HSE06 run on GaAlBAs3 (No. 156) finished: calculated bandgap = 1.04 eV
SevenNet-0 (machine-learned potential) run on SrPtP (No. 187) finished: enthalpy of formation = -1.13 eV atom⁻¹
MACE-MPA-0 (machine-learned potential) run on GeSn8C (R3m) finished: C44 = 10.02 GPa, Voigt-Reuss-Hill Poisson ratio ν_VRH = 0.366, empirical-model Hv = 1.850 GPa, speed of sound (longitudinal, polycrystalline) = 3.203 km/s, vt (polycrystal) = 1.471 km/s, Debye temperature from elastic constants = 158.2 K
MACE-MPA-0 (machine-learned potential) run on D022 VNi3 (No. 139) finished: lowest Γ-point phonon frequency excluding acoustic modes (imaginary reported as negative) = 179.3 cm⁻¹
r2SCANh run on SrIBr (Pnma) finished: calculated bandgap = 4.73 eV; vs experiment: optical gap = 5.7 eV (78 K)
HSE06 run on PtCuAl2 (No. 67) finished: density of electronic states g(E) within roughly 0.2 eV on either side of the Fermi level = 0.177 states/eV per atom
PBEsol+DMFT run on C15 NbCo2 (No. 227), +1% axial strain in the [111] direction finished: long-time d-shell moment in the paramagnet (maximum over sites) = 0.260 μ_B, maximum equal-time d-shell moment = 1.756 μ_B, mass enhancement factor = 1.408
SevenNet-0 (machine-learned potential) run on Ag2In (No. 63), (001) biaxial strain, ε = +1.5% finished: strain energy = 1.706 meV per atom, average in-plane normal stress (+ tensile, − compressive) = 0.882 GPa